Nb6V3O11 (space group C2); r2SCAN+U; calculated band gap 0.54 eV
ilmenite-type ZnSnO3; HSE06 hybrid DFT; calculated band gap 3.43 eV; vs experiment: optical gap = 3.7 eV (at an unstated temperature, by optical absorption)